DFT results

Calculations on RuCoNiGe6 [Imm2] with DFT (PBE) yield a density of states within about 0.2 eV of the Fermi level of 0.437 states/eV per atom.

Calculations on PtPd4 [R-3m] with rev-vdW-DF2 yield a density of states within about 0.2 eV of the Fermi level of 1.985 states/eV per atom.

Calculations on a sheet of GeIn2S2Te2 (cell parameters taken from GeBi2S2Te2) with PW91 yield a density of states within about 0.2 eV of the Fermi level of 0.262 states/eV per atom.

Calculations on PtNiGe2 [P2_1/m] (under biaxial strain of +1% in the (001) plane) with PW91 yield a density of states within about 0.2 eV of the Fermi level of 0.373 states/eV per atom.

With DFT-LDA, we obtain for Fe3Ni4Pt [I4/mmm] a density of states within about 0.2 eV of the Fermi level of 0.909 states/eV per atom, a spin polarisation near the Fermi level of -43.81 % and a largest spin moment on one atom of 2.692 μB.

Calculations on MgInB2C2 [Pmm2] with DFT-LDA yield a density of states within about 0.2 eV of the Fermi level of 0.178 states/eV per atom.

With DFT (PBE), we obtain for B2 RuGa [Pm-3m] a density of states within about 0.2 eV of the Fermi level of 0.918 states/eV per atom, a mean Fermi velocity of 4.712 10⁵ m/s, a Drude plasma energy (mean over directions) of 7.306 eV and a resistivity times mean free path, ρλ (mean over directions) of 5.823 10⁻¹⁶ Ω m².

Calculations on RuSi2 [Fm-3m] with PW91 yield a density of states within about 0.2 eV of the Fermi level of 0.747 states/eV per atom and a mean Fermi velocity of 5.563 10⁵ m/s.

Calculations on L12 Fe3Ga (uniaxial strain ∥ [001]: +1.5%) with DFT-LDA yield a density of states within about 0.2 eV of the Fermi level of 0.642 states/eV per atom, a mean Fermi velocity of 2.554 10⁵ m/s, a spin polarisation near the Fermi level of 1.25 % and a largest spin moment on one atom of 2.210 μB. As measured, unstrained Fe3Ga (Fm-3m) has an ordered moment of 1.5 μB (for Fe, 298 K, site A).

Calculations on PbWS2Te2 [P3m1] with DFT-LDA yield a density of states within about 0.2 eV of the Fermi level of 0.545 states/eV per atom.

Calculations on Hf3Zr [Pmm2] (under biaxial strain of +1.2% in the (010) plane) with DFT (PBEsol) yield a density of states within about 0.2 eV of the Fermi level of 0.818 states/eV per atom, a mean Fermi velocity of 3.358 10⁵ m/s, an energy relative to the unstrained cell of 3.715 meV/atom and a mean in-plane stress, positive in tension of 2.311 GPa.

Calculations on Ag [C2/m] (+2.4% biaxial strain in the (001) plane) with DFT-LDA yield a density of states within about 0.2 eV of the Fermi level of 0.258 states/eV per atom, a mean Fermi velocity of 14.38 10⁵ m/s, an energy relative to the unstrained cell of 5.066 meV/atom and a mean in-plane stress, positive in tension of 1.637 GPa.

Calculations on Pt2ZnAg [P4/mmm] (under biaxial strain of -2% in the (001) plane) with DFT (PBEsol) (remark: doubtful) yield a density of states within about 0.2 eV of the Fermi level of 0.536 states/eV per atom, a mean Fermi velocity of 5.116 10⁵ m/s and an energy relative to the unstrained cell of 8.326 meV/atom.

With DFT (PBE), we obtain for CeTi2Ga2Sb [P4mm] (pressure: 1 GPa) (remark: doubtful) a density of states within about 0.2 eV of the Fermi level of 1.681 states/eV per atom.

Calculations on Pt2Si3 [P6_3/mmc] (under biaxial strain of -0.75% in the (0001) plane) with LAK yield a density of states within about 0.2 eV of the Fermi level of 0.251 states/eV per atom.

Calculations on rock-salt HfN [Fm-3m] with r2SCAN meta-GGA yield a density of states within about 0.2 eV of the Fermi level of 0.301 states/eV per atom and a mean Fermi velocity of 11.00 10⁵ m/s.

Calculations on B1 GdN (pressure: 4 GPa) with WC yield a density of states within about 0.2 eV of the Fermi level of 0.069 states/eV per atom, a spin polarisation near the Fermi level of 61.52 % and a largest spin moment on one atom of 6.949 μB. Experimentally, GdN (Fm-3m) has an ordered moment of 7 μB (film, 79.4 nm, for Gd, SQUID saturation magnetisation).

With LDA (VWN), we obtain for Fe2Pt [P-3m1] a density of states within about 0.2 eV of the Fermi level of 1.206 states/eV per atom, a mean Fermi velocity of 2.641 10⁵ m/s, a spin polarisation near the Fermi level of -66.52 % and a largest spin moment on one atom of 2.670 μB.

Calculations on Lu2MoN2O2 [P-6m2] with DFT (PBEsol) yield a density of states within about 0.2 eV of the Fermi level of 0.304 states/eV per atom and a largest spin moment on one atom of 0.577 μB.

Calculations on 4H-Cu [P6_3/mmc] with rev-vdW-DF2 yield a density of states within about 0.2 eV of the Fermi level of 0.304 states/eV per atom, a mean Fermi velocity of 9.989 10⁵ m/s and an energy relative to the fcc structure of 3.42 meV/atom.

With DFT (PBE), we obtain for hcp Ir [P63/mmc] a density of states within about 0.2 eV of the Fermi level of 1.236 states/eV per atom and a mean Fermi velocity of 5.226 10⁵ m/s.

Calculations on Hf2Zr3N5 [C2/m] with DFT (PBEsol) yield a density of states within about 0.2 eV of the Fermi level of 0.320 states/eV per atom.

With WC, we obtain for MnCoNi6 [P4/mmm] ([100]–[001] shear strain: +4.5%) a density of states within about 0.2 eV of the Fermi level of 1.184 states/eV per atom, a spin polarisation near the Fermi level of -62.25 % and a largest spin moment on one atom of 3.292 μB.

Calculations on NiCdO4 [Amm2] (pressure: 5 GPa) with PBE+D3(BJ) yield a density of states within about 0.2 eV of the Fermi level of 0.487 states/eV per atom, a spin polarisation near the Fermi level of -16.23 % and a largest spin moment on one atom of 0.165 μB.

With DFT (PBEsol), we obtain for cubic Laves phase GdMg2 a density of states within about 0.2 eV of the Fermi level of 1.232 states/eV per atom and a largest spin moment on one atom of 6.847 μB.

Calculations on Zr3TiSi4 [Pm] (-3% uniaxial deformation along [010], cell otherwise fixed) with DFT (PBEsol) yield a density of states within about 0.2 eV of the Fermi level of 0.289 states/eV per atom, an energy relative to the unstrained cell of 13.69 meV/atom and a uniaxial stress, positive in tension of -8.511 GPa.

Calculations on HgPbTe2 [P4/mmm] with vdW-DF2 yield a density of states within about 0.2 eV of the Fermi level of 0.450 states/eV per atom, a mean Fermi velocity of 3.778 10⁵ m/s, a shear modulus (Hill average) of 13.02 GPa, a Young's modulus (Hill average) of 34.07 GPa, an elastic constant C11 of 48.26 GPa and an elastic constant C12 of 25.76 GPa.

Calculations on HfNb2N3 [P-3m1] (cell parameters taken from TiNb2N3) with DFT (PBE) yield a density of states within about 0.2 eV of the Fermi level of 0.389 states/eV per atom.

Calculations on Li2CdGe [P-6m2] with SCAN yield a density of states within about 0.2 eV of the Fermi level of 0.450 states/eV per atom and a mean Fermi velocity of 8.463 10⁵ m/s.

With rev-vdW-DF2, we obtain for SnWTe4 [P2/m] a density of states within about 0.2 eV of the Fermi level of 0.519 states/eV per atom, a shear modulus (Hill average) of 19.36 GPa and a Young's modulus (Hill average) of 48.74 GPa.

With rSCAN, we obtain for CsCl-type AgMg (cell parameters taken from AgCd) a density of states within about 0.2 eV of the Fermi level of 0.283 states/eV per atom and a mean Fermi velocity of 13.27 10⁵ m/s.

With DFT (PBEsol), we obtain for fluorite-type Al2Cu (+3% (001) biaxial strain, out-of-plane dimension fixed) a density of states within about 0.2 eV of the Fermi level of 0.295 states/eV per atom, a mean Fermi velocity of 11.07 10⁵ m/s, an energy relative to the unstrained cell of 18.40 meV/atom and a mean in-plane stress, positive in tension of 6.169 GPa.